{"compound": "MgCu2-type LaAl2", "method": "DFT-r2SCAN", "electronic density of states near the Fermi level (within about 0.2 eV) [states/eV per atom]": 0.582, "isotropic shear modulus μ (Hill approximation) [GPa]": 49.41, "Young's modulus (Voigt–Reuss–Hill average) [GPa]": 120.1, "elastic constant C11 [GPa]": 147.5, "elastic constant C12 [GPa]": 31.89, "elastic constant C44 [GPa]": 44.49, "lab value": "C11 = 144 GPa"}
{"compound": "monoclinic Pt2PdNiSi4", "space_group": "Pm", "system": "+2.4% (100) biaxial strain", "method": "DFT-PBE", "distance from silicon to the furthest atom in its first coordination sphere [Å]": 2.920, "strain perpendicular to the (100) plane [%]": -1.816}
{"compound": "hexagonal KSr2AsI2", "space_group": "P-6m2", "system": "lattice parameters set to RbSr2AsI2 values", "method": "GW (G0W0 from LDA)", "theoretical direct gap Eg,dir [eV]": 1.448}
{"compound": "tetragonal Sm2ZnVO6", "space_group": "P4/mmm", "method": "DFT-PBEsol", "spin polarization near the Fermi level [%]": 94.80, "largest on-site spin moment [μB]": 5.269}
{"compound": "cubic Sr2TiMnO6", "space_group": "Fm-3m", "system": "+1.2% (001) biaxial strain", "method": "MACE-MPA-0 (machine-learned potential)", "V/N [A^3/atom]": 12.0}
{"compound": "zinc-blende CdS", "space_group": "F-43m", "method": "DFT-HSE06", "theoretical energy band gap [eV]": 2.03, "lab value": "band gap = 2.4 eV (zincblende, 300 K, direct)"}
{"compound": "ZrGe3Si2N8", "space_group": "Pm", "method": "DFT-r2SCAN", "theoretical energy band gap [eV]": 2.79}
{"compound": "orthorhombic MoRe", "space_group": "Cmm2", "method": "DFT-PBEsol", "remark": "doubtful: it includes the strain energy of another functional's geometry", "E_form [eV atom⁻¹]": 0.14}
{"compound": "monoclinic BaGa2As2", "space_group": "P21/c", "system": "at 4.5 GPa", "method": "DFT-PBEsol", "distance from arsenic to the furthest atom in its first coordination sphere [Å]": 2.549, "ΔV/V [%]": -8.818}
{"compound": "trigonal In5GaSe5S", "space_group": "P3m1", "system": "ε_[1-100] = +3%, uniaxial", "method": "PBE+D3(BJ)", "mean ε_trans [%]": -0.857}
{"compound": "L12 LaSn3", "system": "ε_[001] = +1.5%, uniaxial", "method": "DFT-PBEsol", "theoretical energy band gap [eV]": 0.00, "lab value": "unstrained LaSn3 (Pm-3m): band gap = 0 eV (a metal, no gap)"}
{"compound": "trigonal BiTaC2", "space_group": "P3m1", "method": "SevenNet-0 (machine-learned potential)", "remark": "doubtful: it includes the strain energy of another functional's geometry", "E_form [eV atom⁻¹]": 0.64}